| compound | space group | case | theory | remark | IP [eV] | measured |
|---|---|---|---|---|---|---|
| GeSi2C2Sn | P3m1, No. 156 | (11-20)-oriented surface, 3.5 Å slab | PBEsol | - | 4.75 | - |
| SrZrO2 | R3m | (11-20) surface, 5.5 Å film | r2SCAN | - | 2.70 | - |
| GaCl2 | Pnna, No. 52 | (001)-oriented surface, 14.2 Å slab | HSE06@PBE | - | 7.67 | - |
| zincblende AlN | - | (110)-oriented surface, 10.8 Å slab | HSE06@PBE | - | 6.47 | AlN (P63mc): ionisation energy = 9.5 eV (air-exposed epitaxial film, unchanged after sputter and anneal, synchrotron ARUPS) |
| r-BN | R3m | sheet, 1 layer | vdW-DF-C09 | - | 6.04 | - |
| CdZnSSe | R3m, No. 160 | (11-20)-oriented surface, 6.1 Å slab | PBE0@PBE | - | 6.84 | - |
| 3R-MoSe2 | R3m | sheet, 1 layer | HSE06@PBE | - | 5.44 | - |
| CrPS4 | C2/m, No. 12 | two-dimensional (2D) nanosheet, number of layers: 2 | rev-vdW-DF2 | - | 5.84 | - |
| 4H-SiC | - | (10-10)-oriented surface, hydrogen-terminated film, 5.4 Å thick | HSE06@PBE | - | 5.73 | - |
| β-GaSe | - | two-dimensional (2D) nanosheet, number of layers: 4 | r2SCAN+D3(BJ) | - | 5.50 | GaSe (P-6m2): ionisation energy = 5.4 eV (ultraviolet photoemission in ultrahigh vacuum) |
| BP | P6_3/mmc, No. 194 | two-dimensional (2D) nanosheet, number of layers: 2 | MS2 | doubtful: the k-points may have missed a band edge, or a crossing of bands | 5.29 | - |
| ScCl3 | R-3, No. 148 | two-dimensional (2D) nanosheet, number of layers: 3 | LDA | - | 8.25 | - |
| Cs2PdC2 | P-3m1, No. 164 | (11-20)-oriented surface, 11.5 Å slab | HSE06@PBE | - | 3.12 | - |
| Ga3Se2S | Cm | sheet, 2 layers | HSE06@PBE | - | 6.03 | - |
| α-Ga2O3 | R-3c | (10-11) surface, 4.1 Å film | PBEsol | - | 7.06 | - |
| phase V Na2SO4 | - | (001)-oriented surface, 12.5 Å slab | LDA | - | 7.14 | - |
| ZrSn3S8 | C2/m, No. 12 | two-dimensional (2D) nanosheet, 1L nanosheet | PBE0@PBE | - | 7.62 | - |
| zinc-blende ZnSe | F-43m | (110) surface, 8.0 Å film | PBE | - | 5.73 | ionisation energy = 6.82 eV ((110) face, photothreshold) |
| ordered Sn0.5Ge0.5Se | P2_1/m, No. 11 | two-dimensional (2D) nanosheet, number of layers: 2 | HSE06@PBE | - | 4.93 | - |
| CdHgZnTe3 | Imm2, No. 44 | (010)-oriented surface, 9.0 Å slab | LDA | - | 5.23 | - |
| orthorhombic CaF2 | - | (010)-oriented surface, 5.3 Å slab | PBEsol | - | 8.48 | CaF2 (Fm-3m): ionisation energy = 11.96 eV (printed as work function, Fermi energy plus half the gap) |
| hexagonal GeO2 | - | (0001)-oriented surface, 7.6 Å slab | PBEsol | - | 8.24 | - |
| ordered Sc0.75Al0.25N | C2/m, No. 12 | (010)-oriented surface, 7.7 Å slab | PBEsol | - | 3.49 | - |
| Si2N2O | - | (110) slab, approximately 9 Å thick, with As on the outermost N sites | PBE | - | 5.46 | - |
| BaSnF4 | - | sheet | PBEsol | - | 5.60 | - |
| MgZnSSe | P3m1, No. 156 | (11-20)-oriented surface, 10.1 Å slab | SCAN | - | 6.28 | - |
| ordered In0.5Ga0.5S | P-3m1, No. 164 | two-dimensional (2D) nanosheet, number of layers: 2 | r2SCAN+D4 | - | 6.13 | - |
| ordered Ge0.5Si0.5O2 | Cmmm, No. 65 | (010)-oriented surface, 6.1 Å slab | PBEsol | - | 8.00 | - |
| NaLuO2 | I4_1/amd, No. 141 | (001)-oriented surface, 10.1 Å slab | HSE06@PBE | - | 5.77 | - |
| Sn3ZnO4 | Amm2, No. 38 | two-dimensional (2D) nanosheet, number of layers: 2 | HSE06@PBE | doubtful | 5.36 | - |
| InGa2P2As | - | (100) slab, thickness ≈ 8 Å, indices referred to the ordered cell | PBE | - | 5.13 | - |
| SnC | P63mc | (10-10) surface, 9.2 Å film, hydrogen-capped | vdW-DF-C09 | - | 4.52 | - |